zabuyelite (Li2CO3) (C2/c)
functional: DFT-r2SCAN
bulk modulus of elasticity: 60 GPa
modulus of rigidity: 27 GPa
Young's modulus of elasticity: 71 GPa
experiment: bulk modulus 31.5 GPa (powder, high-pressure neutron diffraction)